* VNb2N3 (space group Cm, No. 8), +2% uniaxial deformation along [001]: PBE volume 10.3 Å³/atom
* Pb2ZrTiO6 (lead zirconate titanate 50/50) (space group Amm2, No. 38): PBE volume 14.1 Å³/atom
* TiWO4 (space group Cmmm, No. 65), +3% equibiaxial strain in (010): MACE-MPA-0 (machine-learned potential) (remark: doubtful: it relaxed to a cell whose proportions differ from the given one's by over 8%) volume 12.0 Å³/atom
* RuHfPb2O6 (space group P4/mmm, No. 123): MACE-MPA-0 (machine-learned potential) volume 13.7 Å³/atom
* marcasite-type ruthenium diarsenide, +1% equibiaxial strain in (001): SevenNet-l3i5+D3(BJ) (machine-learned potential) volume 16.9 Å³/atom [measured: unstrained RuAs2 (Pnnm): volume = 16.61 Å³/atom (diffraction)]
* Sn3Se2Te (space group P-3m1): SevenNet-0 (machine-learned potential) volume 29.4 Å³/atom
* HfSiO4 (hafnium(IV) silicate) (space group P-3m1, No. 164): PBEsol volume 22.5 Å³/atom [measured: HfSiO4 (I41/amd): volume = 10.73 Å³/atom (diffraction)]
* TiSiO4 (space group Pmc21): MACE-MPA-0 (machine-learned potential) volume 18.6 Å³/atom
* ordered In0.5Al1.5O3 (space group Cm, No. 8): MACE-MPA-0 (machine-learned potential) volume 10.7 Å³/atom
* Ba2TiPbO6 (space group P4/mmm), at 10 GPa: revPBE volume 14.2 Å³/atom
* Ga3P2As (space group I-4m2, No. 119): r2SCAN volume 21.0 Å³/atom
* Hf5C2N3 (space group C2/m, No. 12): LDA volume 11.5 Å³/atom
* zinc-blende gallium bismide (space group F-43m, No. 216): r2SCAN+D4 volume 31.6 Å³/atom
* Lu8O8STe3 (space group P4/mmm, No. 123): PBEsol volume 16.8 Å³/atom
* hexagonal close-packed titanium: r2SCAN volume 17.3 Å³/atom [measured: volume = 17.64 Å³/atom (diffraction)]
* PtNa2H4 (space group I4/mmm, No. 139), -1.5% equibiaxial strain in (100): PBEsol volume 12.5 Å³/atom [measured: unstrained PtNa2H4 (I4/mmm): volume = 13.49 Å³/atom (diffraction)]
* Sn4In2CuAu (space group P-3m1, No. 164), -0.8% equibiaxial strain in (10-10): PBEsol volume 24.2 Å³/atom
* Co3Pt4Fe (space group P-4m2, No. 115): MACE-MPA-0 (machine-learned potential) volume 13.7 Å³/atom
* MgNa2Se2 (space group Ibam, No. 72): LDA volume 24.5 Å³/atom
* AlGaIn2N4 (space group P3m1, No. 156): MACE-MPA-0 (machine-learned potential) volume 13.6 Å³/atom
* eta-diiron carbide, ferromagnetic (001) planes stacked antiferromagnetically: PBEsol volume 9.0 Å³/atom
* ordered Ge0.25Si0.75O2 (space group P3m1, No. 156): LDA volume 17.7 Å³/atom
* CdMnTe2 (space group P-3m1): PBE volume 26.8 Å³/atom
* cubic trihafnium tetranitride (space group I-43d, No. 220), +1% equibiaxial strain in (111): PET-MAD-S 1.6 (machine-learned potential) volume 10.9 Å³/atom [measured: unstrained Hf3N4 (I-43d): volume = 10.75 Å³/atom (diffraction)]